* intermetallic Li2IrGa (F-43m): HSE06 hybrid DFT cell volume per atom 13.1 A^3/atom [observed: Li2IrGa (Fm-3m): volume 13.77 Å³/atom (diffraction)]
* yttrium arsenide (Y3As2) (R-3m): DFT (PBEsol) cell volume per atom 26.9 A^3/atom